First-principles data

| Compound | Space group | System | Functional | Remark | Volume [Å³ per atom] | experimental value |
|---|---|---|---|---|---|---|
| Sn2Ge3Si3 | No. 35 | - | PBEsol | - | 24 | - |
| Rb2SiH6 | No. 225 | - | PBEsol | - | 14 | - |
| Zn4AgHf | No. 123 | - | r2SCAN | - | 16 | - |
| AgPtTi | No. 129 | - | HISS | - | 16 | - |
| BeO | P42/mnm | +2% biaxial strain in the (110) plane | PBEsol | - | 7 | unstrained BeO (P42/mnm): volume 6.97 Å³/atom (diffraction) |
| ZnHfO3 | R3c | - | MACE-MPA-0 (machine-learned potential) | doubtful | 12 | - |
| TiTaSi2As2 | No. 99 | - | HSE06 | - | 16 | - |
| gamma′-Ni3Ti | - | - | r2SCAN | - | 11 | Ni3Ti (P63/mmc): volume 11.67 Å³/atom (diffraction) |
| Ag5Sr | No. 216 | at 1 GPa | PBEsol | - | 20 | Ag5Sr (P6/mmm) at ambient pressure: volume 21.29 Å³/atom (diffraction) |
| PbHgCu2S4 | No. 121 | +2% biaxial strain in the (001) plane | optB86b-vdW | - | 23 | - |
| Zn2Be2Se3Te | No. 160 | - | HSE06 | - | 21 | - |
| Sn3Te5Se | No. 146 | - | LDA | - | 29 | - |
| In3YO6 | No. 146 | - | LDA | - | 13 | - |
| TiNb2Ni3 | P4/mmm | - | BEEF-vdW | - | 14 | - |
| ZrCaSb | No. 129 | - | r2SCAN+SOC | - | 27 | - |
| Ga3AlS4F4 | No. 156 | - | PBEsol+D3 | - | 19 | - |
| Al2Cu2TeSeS2 | No. 1 | - | PET-MAD-S 1.6 (machine-learned potential) | - | 21 | - |
| ZnAuSr2 | No. 160 | - | PBEsol | - | 33 | - |
| AuAgNa2Se2 | No. 187 | - | PET-OMat-S (machine-learned potential) | - | 24 | - |
| SnLiNaO3 | No. 5 | - | LDA | - | 13 | - |
| BaRh3B2 | P6/mmm | +1% biaxial strain in the (0001) plane | SevenNet-0 (machine-learned potential) | - | 15 | - |
| InB4NAs4 | No. 160 | - | r2SCAN+SOC | - | 14 | - |
| Pb3S2Se | No. 15 | -0.8% biaxial strain in the (001) plane | PET-OMat-S (machine-learned potential) | - | 28 | - |
| In2Pt2CdAl | No. 115 | - | PET-OMAD-S (machine-learned potential) | - | 20 | - |
| PtSnS2Te2 | No. 10 | -1.2% uniaxial strain along [100] | optB88-vdW | - | 26 | - |
| beta-cristobalite SiO2 | No. 122 | - | r2SCAN | - | 15 | SiO2 (P3221): volume 12.55 Å³/atom (diffraction) |
| chalcopyrite CdGeAs2 | - | at 2 GPa | LDA | - | 24 | - |
| Ni2BaSi | No. 59 | - | r2SCAN+rVV10 | - | 19 | - |
| Al5InSb6 | No. 156 | - | PET-OMAD-S (machine-learned potential) | - | 30 | - |
| Al2ZnCu5 | No. 65 | - | r2SCAN | - | 12 | - |
| InSr3O | No. 221 | - | HSE03 | - | 28 | - |
| Cd7Se6Te | No. 160 | - | MACE-MPA-0 (machine-learned potential) | - | 31 | - |